First-principles data

Task: estimate the Tersoff (force field) result for ordered Si0.5Ge0.5 [P3m1] (remark: without LO-TO splitting).
Answer: highest zone-center phonon 447 cm⁻¹
In the lab, Si0.5Ge0.5 (diamond-type random alloy, Fd-3m) shows a highest zone-centre phonon of 490 cm⁻¹ (film, 300 K, Raman scattering).

Task: estimate the r2SCAN+D3(BJ) result for P2Se [P2_1/m] (-0.75% (001) biaxial strain) (remark: without LO-TO splitting).
Answer: highest zone-center phonon 467 cm⁻¹

Task: estimate the r²SCAN result for In2Se5 [I4/m] (remark: without LO-TO splitting).
Answer: highest zone-center phonon 243 cm⁻¹

Task: estimate the PBEsol result for RbH2PO3S [Cm] (remark: without LO-TO splitting).
Answer: highest zone-center phonon 2343 cm⁻¹